Calculated properties

Calculations on Cd3CSe (space group Pmmm) with DFT-PBE yield an E_f of 0.46 eV/atom. Calculations on CdZnGe2O6 (space group R3, #146) with DFT-PBE yield a calculated E_gap of 2.03 eV. Calculations on Cu3SbSe4 (space group I-42m, #121) (+1.5% shear strain between [110] and [001]) with DFT-PBEsol yield a DOS within ~0.2 eV of EF of 0.317 states/eV per atom. Calculations on TaSi3C4 (space group Cm) with DFT-r2SCAN yield a ρ of 6.004 g/cm3, a mean nearest-neighbor separation of 1.788 angstrom, an a-axis length of 9.477 angstrom, a unit cell dimension b of 2.757 angstrom, a length of lattice vector c of 6.933 angstrom and a β angle of the conventional unit cell of 107.0 °. With DFT-r2SCAN, we obtain for a freestanding sheet of AlCl3 (remark: doubtful) a me* of 1.36 m_e. With DFT-PBEsol, we obtain for LaPt4In (space group F-43m, #216) (-1% biaxial strain in the (001) plane) a ρ of 15.55 g/cm3, a mean nearest-neighbor separation of 2.816 angstrom, a smallest first-neighbour distance of platinum of 2.654 angstrom, a longest Pt bond length in the first coordination shell of 2.714 angstrom and an out-of-plane strain ε⊥ for the (001) orientation of 1.215 %. Calculations on GeSi2O6 (space group C222, #21) with DFT-PBEsol yield an a-axis length of 5.140 angstrom, a unit cell dimension b of 9.043 angstrom, a length of lattice vector c of 5.664 angstrom, a ρ of 2.836 g/cm3 and a mean nearest-neighbor separation of 1.629 angstrom. Calculations on NaLi3H4 (space group Pmmm, #47) (-1.5% biaxial strain in the (100) plane) with HSE06@PBE yield a calculated E_gap of 4.46 eV. With SCAN, we obtain for SnGeSi2O8 (space group Pmmm, #47) (+1.5% uniaxial strain along [010]) a calculated E_gap of 2.85 eV. With DFT-r2SCAN, we obtain for Ge3S2Se (space group P-3m1, #164) a VRH shear modulus G of 51.21 GPa, a Young's modulus (Voigt–Reuss–Hill average) of 122.0 GPa, a C11 of 129.3 GPa, a C12 of 26.64 GPa, a C13 of 41.81 GPa and a C33 of 114.6 GPa. When Li3As (P63/mmc) is measured, the volume is 16.27 Å³/atom (diffraction). With PET-OMAD-S (machine-learned potential), we obtain for Li3As (space group Pm-3m) a mean atomic volume of 14.7 Å³/atom. With DFT-r2SCAN, we obtain for CaMnSi3O8 (space group Pc) a magnetization M of 0.39 Bohr magnetons per atom.